First-principles data

hybrid DFT (HSE06) predicts that CoRuSb2Ti2 in No. 160 (lattice parameters set to Ti2FeCoSb2 values) has a calculated band gap of 0.00 eV. DFT (r2SCAN) gives NbPt in No. 51 ([001]–[100] shear strain: +1.5%) a density of states within about 0.2 eV of the Fermi level of 0.824 states/eV per atom, a mean Fermi velocity of 4.176 10⁵ m/s, an energy relative to the unstrained cell of 1.188 meV/atom and a shear stress of 1.586 GPa. DFT (r2SCAN) gives SnPdTe3Se in P3m1 (+1.5% biaxial strain in the (0001) plane, other dimensions held) a density of states within about 0.2 eV of the Fermi level of 0.400 states/eV per atom, an energy relative to the unstrained cell of 4.846 meV/atom and a mean in-plane stress, positive in tension of 1.851 GPa. DD-RSH-CAM predicts that C20H12N4S4 in No. 15 (at 2 GPa) has a calculated band gap of 2.35 eV. hybrid DFT (HSE06) predicts that CoPd2 in No. 63 (moments alternating up-down-up-down) has a magnetic moment of 0.01 μB/atom. PET-MAD-S 1.6 (machine-learned potential) predicts that MgGa2SnN4 in Pmm2 has a volume of 12.1 Å³/atom. DFT (PBEsol) predicts that Al8CoNiRh6 in No. 139 (biaxially strained by -1.5% in the (001) plane) has a calculated band gap of 0.00 eV. MACE-MPA-0+D3(BJ) (machine-learned potential) predicts that GaS in No. 166 (at 4 GPa) has a volume of 19.8 Å³/atom. In experiments on GaS (P63/mmc) at ambient pressure, the volume is 21.57 Å³/atom (diffraction). SevenNet-0 (machine-learned potential) predicts that Co2FePt5 in No. 65 has a formation energy of -0.06 eV/atom. DFT (PBEsol) predicts that ordered Sc2Te0.5Se2.5 in No. 5 (+1.2% uniaxial strain parallel to [100]) has a hole mass (harmonic mean over directions) of 0.309 m_e, an energy relative to the unstrained cell of 0.683 meV/atom and a uniaxial stress, positive in tension of 0.778 GPa. DFT (r2SCAN) predicts that ordered InP0.4Sb0.6 in No. 71 ([100]–[001] shear strain: +2.25%) has a calculated band gap of 0.00 eV. DFT (r2SCAN) gives MoNi7 in No. 187 a lattice constant a of 5.001 Å, a lattice constant c of 4.065 Å, a density of 9.558 g/cm³ and a mean distance to the nearest neighbour of 2.478 Å.